Simulation summary

| crystal | space group | case | theory | volume [Å³/atom] | observed |
|---|---|---|---|---|---|
| B2 ScAg | Pm-3m | - | PET-OMAD-S (machine-learned potential) | 19 | volume = 19.86 Å³/atom (diffraction) |
| B2 LuAg | - | - | PET-MAD-S 1.6 (machine-learned potential) | 22 | - |
| tetragonal Sc<sub>2</sub>BC<sub>2</sub> | I4/mmm | - | AM05 | 12 | - |
| trigonal Pb<sub>2</sub>SnSTe<sub>2</sub> | P-3m1 | - | DFT-r2SCAN | 31 | - |
| trigonal ordered Cd<sub>0.5</sub>Zn<sub>0.5</sub>S<sub>0.5</sub>Se<sub>0.5</sub> | P3m1 | - | PET-OMat-S (machine-learned potential) | 25 | - |
| rock-salt ZnO | Fm-3m | at 6 GPa | PET-OMAD-S (machine-learned potential) | 9 | ZnO (P63mc) at ambient pressure: volume = 11.80 Å³/atom (diffraction) |
| tetragonal LiBSiO<sub>4</sub> | I-4 | at 10 GPa | DFT-PBEsol | 9 | LiBSiO4 (I-4) at ambient pressure: volume = 9.29 Å³/atom (diffraction) |
| trigonal indium gold palladium germanide (InAuPdGe) | P3m1 | - | DFT-PBE | 20 | - |
| trigonal tantalum vanadium molybdenum carbide (Ta<sub>2</sub>VMoC<sub>2</sub>) | P3m1 | - | DFT-PBEsol | 13 | - |
| hexagonal ruthenium molybdenum nitride (RuMo<sub>3</sub>N<sub>4</sub>) | P-6m2 | - | r2SCAN+SOC | 10 | - |
| Mg3Sb2 | P-3m1 | at 3 GPa | DFT-PBEsol | 24 | Mg3Sb2 (P-3m1) at ambient pressure: volume = 26.18 Å³/atom (diffraction) |
| Nb2HfCN2 | I4/mmm | - | DFT-PBEsol | 11 | - |
| tetragonal Ru<sub>2</sub>GeHf | P4/mmm | - | DFT-PBE | 16 | - |
| hexagonal intermetallic Ru<sub>3</sub>Cu | P-6m2 | - | DFT-r2SCAN | 13 | - |
| rhombohedral sodium lanthanum oxide (NaLaO<sub>2</sub>) | R-3m | - | LAK | 16 | - |
| HfZrN2 | P4/mmm | - | optB88-vdW | 12 | - |